Simulation summary

rhombohedral ordered Ge0.25Si0.75 [R3m], -0.75% biaxial strain in the (0001) plane by PBEsol (remark: without LO-TO splitting) => ω_max(Γ) 499 cm⁻¹ [experiment: Ge0.25Si0.75 (diamond-type random alloy, Fd-3m): highest zone-centre phonon = 502 cm⁻¹ (film, 300 K, Raman scattering)]
Sc4Ir2InAl [Pmmm] by PET-OMat-S (machine-learned potential) => compression modulus 99 GPa
monoclinic HfPtSe4 [P2/m], +3% biaxial strain in the (100) plane, other dimensions held by optB88-vdW (remark: doubtful: the gap is so narrow that the bands may be crossed or inverted) => calculated energy gap 0.03 eV
cubic Sc3TiN4 [Pm-3m], +0.75% biaxial strain in the (110) plane by PBE => calculated energy gap 0.00 eV
orthorhombic ZnSc2S2Se2 [Cmm2] by LDA => compression modulus 37 GPa
rhombohedral Pb3AsPO8 [R3m], at 2 GPa by LDA (remark: doubtful) => harmonic mean of the directional hole effective masses 1.542 mₑ
tetragonal TiCo2Nb [P4/mmm] by PBE (remark: not the ground state) => magnetic moment per atom 0.65 Bohr magnetons per atom
BaMgFeH6 [F-43m] by LDA (remark: doubtful) => harmonic mean of the directional hole effective masses 6.264 mₑ
Cu (copper) by PBE => atomic volume 12.1 Å³ per atom [experiment: volume = 11.83 Å³/atom (diffraction)]
rhombohedral InNO3 [R3m] by PBEsol (remark: doubtful) => electron effective mass 1.73 mₑ
hexagonal Cs3AuTe [P6_3/mmc] by rSCAN => harmonic mean of the directional hole effective masses 2.929 mₑ
tetragonal KCdBi [P4/nmm] by LDA => Hill-averaged shear modulus GH 12.56 GPa, polycrystalline Young's modulus (Hill) 32.82 GPa, second-order elastic constant C11 54.77 GPa, second-order elastic constant C12 17.17 GPa, second-order elastic constant C13 17.26 GPa, second-order elastic constant C33 43.17 GPa